* CsCl-type LiHg: PBE V/N 18.6 Å^3/atom [lab value: volume 17.76 Å³/atom (diffraction)]
* LaBi2O4I (space group #123): r2SCAN V/N 19.7 Å^3/atom [lab value: volume 19.32 Å³/atom (diffraction)]